DFT results

crystal	symmetry	case	functional	remark	result	experiment
AlB2N3	Imm2	S substituting for N (4-fold site), 1 in 15	mBJ	-	calculated largest spacing between adjacent energy levels near the Fermi level 3.502 eV; calculated energy of the lowest unoccupied state relative to the highest occupied state 0.000 eV	-
NaBiSe2	Fd-3m	(001) surface, 12.1 Å film	HSE06@PBE	-	calculated lowest direct bandgap 2.322 eV	-
α-cristobalite-like carbon dioxide(001) surface	-	12.7 Å thick film	HSE06 hybrid DFT	-	electron affinity χ 2.85 eV	-
rock-salt BaO	Fm-3m	La substituting for Ba, 1 in 16	LAK	doubtful: the moment doesn't fit the electron count, so bands are partly filled on this k-mesh	total spin moment per cell 0.778 μB; max. atomic spin moment ms 0.017 μB	-
rhombohedral Sb	R-3m	(10-11) surface, 10.8 Å film	DFT-LDA	doubtful	DOS within ~0.2 eV of EF 0.092 states/eV per atom	-
rock-salt cadmium selenide(110) surface	-	8.0 Å thick film	DFT (PBE)	-	VBM depth below vacuum 4.98 eV	CdSe (wurtzite, P63mc): ionisation energy 6.62 eV ((110) face, photothreshold)
CdP2	I4122	-	DFT (PBEsol)	-	average volume per atom 21.7 Å3/atom	CdP2 (Pna21): volume 23.07 Å³/atom (diffraction)
Zn2SeTe	Pmn21	-	DFT (PBEsol)	-	directional harmonic mean hole mass ⟨1/mh*⟩⁻¹ 0.207 m_e; Hill shear modulus 25.42 GPa; Young's modulus (Voigt–Reuss–Hill average) 66.31 GPa	-
Cd5ZnSe6	R3	Bi substituting for Cd (site 2 of 3), 1 in 10	DFT (PBEsol)	-	length of lattice vector a 7.409 Å; mean dopant–neighbour distance over the 4 closest atoms 2.900 Å; relative change in volume per atom 2.247 %	-
orthorhombic IrCoCu2Al4	Cmm2, no. 35	-	DFT (PBE)	-	DOS within ~0.4 eV of EF 0.103 states/eV per atom	-
tetragonal La3In4Ga	I4/mcm, no. 140	-	DFT (PBEsol)	-	theoretical density 7.144 g cm⁻³; average nearest-neighbor distance 3.031 Å; length of lattice vector a 8.535 Å; cell parameter along the c axis 12.07 Å; average distance between Ga and its 6 nearest neighbours 3.139 Å	-
ε-gallium selenide	-	two-dimensional (2D) nanosheet, 4-layer stack	DFT-LDA	-	cleavage energy 0.15 J m⁻²	-